First-principles data

Compound  Symmetry  Case  measured  Functional  Result
Pb2ZrO6  Pbcn  -  -  HSE06  calculated bandgap 2.14 eV
VRhO₄  Cmcm  -  -  r²SCAN+U  formation energy per atom -1.78 eV/atom
Al₄In₄NiMgF₃₀  P1̄  -  -  HSE06  calculated fundamental gap including spin–orbit effects 3.39 eV
PdCs₄Te₂Cl₂  Cmmm  -  -  r²SCAN+rVV10  atomic volume 36.3 Å3/atom
GaInPtYb  Pnma  (001)-oriented surface  -  r2SCAN  r2SCAN molecular adsorption energy of H₂ -0.14 eV
ordered Ga₀.₂Al₀.₈P  P2₁  -  -  HSE06  calculated direct gap Eg^dir 2.90 eV; calculated fundamental gap including spin–orbit effects 2.52 eV
SnI2  P-3m1  -  SnI2 (C2/m): band gap 2.4 eV  DD-r²SCANH with spin-orbit coupling  calculated bandgap 2.49 eV
AuPt₄Fe₅  P4/mmm  -  -  r2SCAN  shear modulus 81 GPa; modulus of elasticity 214 GPa
AgY₂CsSe₄  Cmcm  -  -  r²SCAN+rVV10  incompressibility 48 GPa
Ni₃LuB₂  Cmmm  (023)-oriented surface, treated as non-magnetic  -  r2SCAN  surface formation energy 2.31 J/m2
double perovskite Ba2YBiO6  Fm-3m  -  volume 15.73 Å³/atom (diffraction)  r2SCAN  atomic volume 15.9 Å3/atom
PdCa₂Se  R3̄m  -  -  r²SCANh  magnetic moment per atom 0.00 Bohr magnetons per atom
LiMg₁₀O₁₀HF₂  R3̄m  -  -  r²SCAN+rVV10  minimum splitting between the top two valence bands near the VBM 0.00 eV; hole effective mass in the lightest direction 3.19 mₑ; energy separation between the VBM and the opposite-spin valence band edge 0.00 eV; vertical energy spacing from the valence band edge to the next band below 0.00 eV
kesterite ZnCu₂GeS₄  -  -  band gap 2.25 eV (single crystal, spectroscopic ellipsometry at room temperature); ZnCu2GeS4 (orthorhombic, Pmn21): density 4.34 g/cm³  r²SCANh  calculated direct gap Eg^dir 1.82 eV; density ρ 4.41 g/cm³; formation energy ΔEcp relative to the most competing phases -16 meV atom⁻¹
Zn₂Pd₂NiSr₅  Pnma  (101)-oriented surface, alternative termination, non-spin-polarized  -  r2SCAN  surface formation energy 0.61 J/m2
RhY₉Te₈  R3̄  -  -  r²SCAN+rVV10  density ρ 6.15 g/cm³; formation energy ΔEcp relative to the most competing phases 1 meV atom⁻¹; E_coh 5.12 eV/atom; DOS at the Fermi level 0.44 per eV per atom
CoTe₃  P2₁/c  (011)-oriented surface, treated as non-magnetic  -  r²SCAN+rVV10  surface formation energy 0.50 J/m2
Sc₃CuO₆  R3  V_{O}⁰ defect  -  r²SCAN with the RPA's correction  V_O formation energy (RPA-corrected) 2.17 eV
Au₂Mo₂Nb  I4/mmm  -  -  vdW-DF-cx  formation energy per atom 0.09 eV/atom
W₂Y₃SbO₁₂  P2  -  -  r2SCAN  shear modulus 65 GPa; modulus of elasticity 169 GPa
Fe₄₂MoSi₁₃As₂  I4mm  (001)-oriented surface, slab: large  -  r2SCAN  r²SCAN adsorption energy of H -0.41 eV; r²SCAN adsorption energy of S -0.94 eV; E_ads(H) − E_ads(S) (r2SCAN) 0.53 eV
Al₂InSb₃  Cmc2₁  -  -  r2SCAN  formation energy per atom -0.25 eV/atom
Cd₈Cu₁₆Si₇PoTe₃₂  P4̄2m  -  -  HSEsol  formation energy per atom -0.26 eV/atom
Al₃W₂Si  C222₁  (110)-oriented surface  -  r2SCAN  E_vac − EF 4.14 eV